Within DFT-PBE, Fe3PtCo2 (space group P4/mmm) is found to have a V/N of 12 Å3/atom.

ordered Hf0.25Zr0.25Ti0.5O2 (space group Pmm2) was studied in DFT-PBEsol, where its V/N equals 10 Å3/atom.

Mg3SeTe2 (space group P3m1) was studied in PBE+D3(BJ), where its V/N equals 30 Å3/atom.

LuTaO4 (space group P-4m2) was studied in DFT-PBE, where its V/N equals 11 Å3/atom. As measured, LuTaO4 (P2/c) has a volume of 11.92 Å³/atom (diffraction).

Within r2SCAN+rVV10, CaF2-type NiSi2 is found to have a V/N of 13 Å3/atom. Measurements on it find a volume of 13.17 Å³/atom (diffraction).

Within PBE+D3(BJ), AlSn (space group C2/m) is found to have a V/N of 22 Å3/atom.

Cs2AgBiCl6 (space group P4/mmm) was studied in MACE-MPA-0 (machine-learned potential), where its V/N equals 35 Å3/atom. In experiments on Cs2AgBiCl6 (Fm-3m), the volume is 31.43 Å³/atom (293 K, diffraction).

Within DFT-r2SCAN, Ag3Au3Sn2 (space group P-6m2) is found to have a V/N of 19 Å3/atom.

Within CHGNet 0.3.0 (machine-learned potential), MgZn2O3 (space group Cmc21) is found to have a V/N of 12 Å3/atom.

Within PBE+D3(BJ), InTaAs2Cl2 (space group Pm) ((001) in-plane biaxial strain of -0.8%) is found to have a V/N of 25 Å3/atom.

Within DFT-PBEsol, Cr2GaC MAX phase (space group P63/mmc) (-1.5% uniaxial strain along [1-100]) is found to have a V/N of 11 Å3/atom.

Within DFT-PBE, rock-salt LiCl (space group Fm-3m) is found to have a V/N of 17 Å3/atom. In experiments on LiCl (Fm-3m), the volume is 17.00 Å³/atom (diffraction).

LiGa (space group Fd-3m) was studied in AM05, where its V/N equals 15 Å3/atom. In the lab, it shows a volume of 14.67 Å³/atom (diffraction).

Fe2Mo (space group P63/mmc) (+2% biaxial strain in the (10-10) plane) was studied in DFT-PBEsol (remark: doubtful), where its V/N equals 12 Å3/atom.

Within SevenNet-l3i5 (machine-learned potential), CO2 (space group Fm-3m) is found to have a V/N of 7 Å3/atom. In the lab, CO2 (Pa-3) shows a volume of 14.82 Å³/atom (150 K, diffraction).

Within EAM (force field), ordered W0.75Mo0.25 (space group R-3m) ((11-20) in-plane biaxial strain of +3.6%) is found to have a V/N of 17 Å3/atom.

RuCoAl2 (space group Fm-3m) was studied in DFT-PBEsol, where its V/N equals 12 Å3/atom.

ordered In0.4Ga0.6P (space group R3m) (under an applied pressure of 2 GPa) was studied in PET-OMAD-S (machine-learned potential), where its V/N equals 22 Å3/atom.

Within PW91, infinite-layer CaCuO2 ((001) in-plane biaxial strain of +1.2%) is found to have a V/N of 12 Å3/atom.

ZrWSi4 (space group F222) was studied in MACE-MPA-0 (machine-learned potential), where its V/N equals 15 Å3/atom.

Within CHGNet 0.3.0 (machine-learned potential), ordered HgS0.6Se0.2Te0.2 (space group R3m) ((0001) in-plane biaxial strain of -4.5%) is found to have a V/N of 28 Å3/atom.

B1 InN was studied in DFT-PBE, where its V/N equals 13 Å3/atom. Measurements on InN (P63mc) find a volume of 15.39 Å³/atom (diffraction).

PbCaSb4O12 (space group P-31m) (-1% uniaxial strain along [1-100]) was studied in PET-MAD-S 1.6 (machine-learned potential), where its V/N equals 14 Å3/atom.

ordered Cd0.6Hg0.4Se (space group I-4m2) ((110) in-plane biaxial strain of -3.6%) was studied in Stillinger-Weber (force field), where its V/N equals 27 Å3/atom.